MgSnPAs (space group I212121) by PET-MAD-S 1.6 (machine-learned potential) → ΔHf -0.4 eV atom⁻¹
BaPdO3 (space group P63mc), -2.4% uniaxial strain along [11-20] by r²SCAN → mean lateral strain ε_lat 0.535 %
Cu2In (space group Cmcm) by GGA-PBEsol (remark: without LO-TO splitting) → maximum zone-center phonon frequency (no LO-TO splitting) 221 cm-1
TaNS (space group C2/m) by r2SCAN+D3(BJ)-ATM → calculated bandgap 1.3 eV
La2AgC (space group R-3m), on the lattice of Y2AgC by GGA-PBEsol → ρλ perpendicular to the c-axis 12.21 10⁻¹⁶ Ω m², ρ0λ along c 45.66 10⁻¹⁶ Ω m²
Zr4Au (space group I4/mmm) by HSE → calculated bandgap 0.0 eV
lanthanum scandate (space group P21/m) by r²SCAN → electron effective mass m* 0.78 mₑ
CaScCu2Ga2 (space group P-3m1) by PBEsol+SOC → DOS within ~0.2 eV of EF 0.479 states/eV per atom
chalcopyrite zinc germanium arsenide by vdW-DF3-opt2 → average volume per atom 23 Å3/atom [measured: volume 22.40 Å³/atom (diffraction)]
NiRhF6 (space group R-3) by PET-OMat-S (machine-learned potential) → average volume per atom 13 Å3/atom
SrK2S2 (space group P-3m1) by HSE → calculated minimum direct band gap 3.649 eV
SrPd2SiP (space group I4mm), on the lattice of SrPd2GeP by r²SCAN → avg. NN distance rNN 2.592 Å, mean Si-site bond distance (CN = 5) 2.468 Å
SiGe (space group P63/mmc) by GGA-PBEsol → average volume per atom 18 Å3/atom
zincblende indium(III) phosphide, +2.4% uniaxial strain along [110] by GFN1-xTB (tight binding) → E_strain 3.336 meV per atom, σ (uniaxial, tension positive) 1.690 GPa
TiS2 (space group C2/m), on the lattice of ZrS2 by optB88-vdW → calculated minimum direct band gap 0.294 eV
L12 TiIr3 by HSE12s → average volume per atom 14 Å3/atom [measured: volume 14.36 Å³/atom (diffraction)]
Cd2MgBeS2Se2 (space group Pm) by r²SCAN → electron effective mass m* 0.21 mₑ
hexagonal gadolinium(III) oxide (space group P-3m1), -2.4% biaxial strain in the (10-10) plane by HISS (remark: without LO-TO splitting) → maximum zone-center phonon frequency (no LO-TO splitting) 508 cm-1 [measured: unstrained Gd2O3 (Ia-3): highest zone-centre phonon 569 cm⁻¹ (powder, Raman)]
TaS2IBr (space group P-1) by r2SCAN+D3(BJ)-ATM → electron effective mass m* 1.21 mₑ
Al2PSb (space group R3m), -4.5% biaxial strain in the (10-10) plane by r²SCAN (remark: without LO-TO splitting) → maximum zone-center phonon frequency (no LO-TO splitting) 460 cm-1
CaMgIn (space group P4/nmm), at 1 GPa by PET-OMat-S (machine-learned potential) (remark: without LO-TO splitting) → maximum zone-center phonon frequency (no LO-TO splitting) 233 cm-1
CsCl-type RhIn (space group Pm-3m), -3% biaxial strain in the (001) plane, other dimensions held by WC → DOS within ~0.2 eV of EF 0.445 states/eV per atom, Fermi velocity averaged over the Fermi surface 5.045 10⁵ m/s
CdHf3N4 (space group Pm-3m) by DFT-LDA → DOS within ~0.2 eV of EF 0.156 states/eV per atom
silver aluminum diselenide (space group P3m1), +1% uniaxial strain along [1-100] by GGA-PBEsol → E_strain 0.488 meV per atom, σ (uniaxial, tension positive) 0.769 GPa